DFT results

tetragonal Ir₂FeV (P4/mmm)
functional: r2SCAN
absolute value of the spin moment μS at the V site (SOC included): 1.10 μB
absolute value of the spin moment μS at the Fe site (SOC included): 2.84 μB
absolute value of the spin moment μS at the Ir site (SOC included): 0.15 μB
total spin mag. moment incl. SO coupling: 1.83 μB per formula unit

rhombohedral Hg₃AgSbO₆ (R3̄c)
functional: r2SCAN
atomic volume: 15.4 Å3/atom
observed: volume 15.32 Å³/atom (293 K, diffraction)